r2SCAN run on Nb2SiC in P6_3/mmc, no. 194, non-spin-polarized finished: formation enthalpy = -0.6 eV per atom
r2SCAN run on Ag3AsSe4 in Pmn2_1, no. 31 finished: formation enthalpy = -0.1 eV per atom
r2SCAN run on uranium tetraboride in P4/mbm, no. 127 finished: formation enthalpy = -0.6 eV per atom; vs observed: formation enthalpy -245.6 kJ/mol (298 K)
r2SCAN run on RuSn15Bi16O56 in P-1, no. 2 finished: formation enthalpy = -1.6 eV per atom
r2SCANh run on Be15HgTe8S8 in C2, no. 5 finished: formation enthalpy = -0.7 eV per atom
HSEsol run on AgGaTeS in Cc finished: formation enthalpy = -0.5 eV per atom
HSEsol run on Cd12Mg3SrTe16 in I-43m, no. 217 finished: formation enthalpy = -0.7 eV per atom
r2SCAN+rVV10 run on magnesium dihydride in Pbca, no. 61 finished: formation enthalpy = -0.2 eV per atom; vs observed: MgH2 (rutile, P42/mnm): formation enthalpy -75 kJ/mol
r2SCAN run on Ga4ZnSb4Te in R3m, no. 160 finished: formation enthalpy = -0.3 eV per atom
r2SCAN+rVV10 run on HoCeSi in I4/mmm, no. 139 finished: formation enthalpy = -0.7 eV per atom
r2SCAN run on TiIrBe4 in F-43m finished: formation enthalpy = -0.6 eV per atom
r2SCAN+rVV10 run on ordered HgTe0.75S0.25 in I-42m, no. 121 finished: formation enthalpy = -0.2 eV per atom
r2SCAN run on MnFeB3 in Cmcm finished: formation enthalpy = -0.3 eV per atom
r2SCAN+rVV10 run on Sc2PbP in R-3m finished: formation enthalpy = -1.1 eV per atom
r2SCAN+rVV10 run on Ba2PdGa in R3m finished: formation enthalpy = -0.5 eV per atom
HSE06 run on zinc-blende BeS in F-43m finished: formation enthalpy = -1.2 eV per atom; vs observed: formation enthalpy -233 kJ/mol (298 K, thermochemical tables)
rev-vdW-DF2 run on ordered ZrW0.125Mo1.875O8 in Cm, no. 8 finished: formation enthalpy = -2.5 eV per atom
r2SCAN+rVV10 run on ScCa2SbO6 in P2_1/c, no. 14 finished: formation enthalpy = -3.0 eV per atom
r2SCAN run on Fe2NiP in I-4 finished: formation enthalpy = -0.3 eV per atom
r2SCAN+rVV10 run on NiBi2PbO6 in P2_1/c, no. 14 finished: formation enthalpy = -1.2 eV per atom
r2SCAN run on Mg3ZnSe4 in Pmn21 finished: formation enthalpy = -1.3 eV per atom
r2SCAN run on PtZnO3 in R-3, no. 148 finished: formation enthalpy = -1.0 eV per atom
r2SCAN run on KN3O4 in P21/c finished: formation enthalpy = -0.4 eV per atom; vs observed: formation enthalpy -264.18 kJ/mol
vdW-DF-cx run on Ga17Ca18BSe18S27 in P3m1, no. 156 finished: formation enthalpy = -1.3 eV per atom
r2SCAN run on γ-Ni3Mo finished: formation enthalpy = -0.1 eV per atom
r2SCAN+rVV10 run on GaHgCuTe3 in Cm, no. 8 finished: formation enthalpy = -0.3 eV per atom
r2SCAN run on orthorhombic yttrium nickelate finished: formation enthalpy = -2.5 eV per atom
r2SCAN+rVV10 run on RuPrBa2O6 in C2/m, no. 12 finished: formation enthalpy = -2.7 eV per atom
r2SCAN run on ZrSr6O8 in Fm-3m, no. 225 finished: formation enthalpy = -3.2 eV per atom
r2SCAN+rVV10 run on IrPrCl in P-3m1, no. 164 finished: formation enthalpy = -1.6 eV per atom
r2SCAN+rVV10 run on GdHBrF in R-3m, no. 166 finished: formation enthalpy = -2.4 eV per atom
rev-vdW-DF2 run on AsTeSe in C2/m finished: formation enthalpy = 0.0 eV per atom